compound	space group	system	theory	remark	result	experiment
FeCoPd2	Fm-3m	constrained to the FeCoNi2 lattice	DFT-PBEsol	-	mean nearest-neighbour distance 2.409 Å; mean distance between the palladium site and the 8 closest atoms 2.409 Å	-
SnGeSi2O8	Pm	-0.75% biaxial strain in the (001) plane	DFT-PBEsol	-	maximum first-shell bond length around silicon 1.846 Å; ε⊥ (normal to the (001) plane) 0.807 %	-
eta-AuSn4	Ccce	-	DFT-PBEsol	-	theoretical density 8.962 g/cc; mean nearest-neighbour distance 2.861 Å; unit cell dimension a 6.487 Å; b-axis lattice constant 11.77 Å; lattice parameter c 6.520 Å; mean distance between the gold site and the 8 closest atoms 2.874 Å	a = 6.516 Å (298 K, Bond X-ray diffractometry, on the paper's own axes); AuSn4 (η, PtSn4 type, Aea2): density 9.2 g/cm³
HfWN	P31m	-	DFT-r2SCAN	-	unit cell dimension a 5.302 Å; lattice parameter c 4.969 Å; theoretical density 15.50 g/cc; mean nearest-neighbour distance 2.134 Å; shortest N–neighbor distance in the first coordination shell 2.075 Å; maximum first-shell bond length around nitrogen 2.221 Å	-
PtAu	R-3m	-1.6% biaxial strain in the (0001) plane	DFT-PBEsol	-	ε⊥ (normal to the (0001) plane) 2.024 %	-
TaWMoN3	R3	biaxially strained by +1.5% in the (0001) plane, cell otherwise fixed	DFT-PBE	-	frequency of the lowest Γ-point optical mode (negative values denote imaginary frequencies) 137.8 cm-1	-
MoCSi	I4mm	-	PET-OMat-S (machine-learned potential)	-	mean atomic volume 12.5 Å³/atom	-
TaNb2WC4	Pmm2	-	DFT (LDA)	-	N(E) within ~0.2 eV of EF 0.634 states/eV per atom	-
TiRu2Al	P4/mmm	+3% [001] uniaxial strain	SevenNet-0 (machine-learned potential)	-	frequency of the lowest Γ-point optical mode (negative values denote imaginary frequencies) 109.0 cm-1	-
HfTaC2	C2/m	P4/mmm ordering	rSCAN	-	N(E) within ~0.4 eV of EF 0.252 states/eV per atom	-
CoAlNi2	R3m	-	EAM (force field)	doubtful: it relaxed to a cell whose proportions differ from the given one's by over 8%	mean atomic volume 12.1 Å³/atom	-
BaMgHfZrO6	Pmmm	-	DFT-r2SCAN	-	conduction-band effective mass 0.43 m_0	-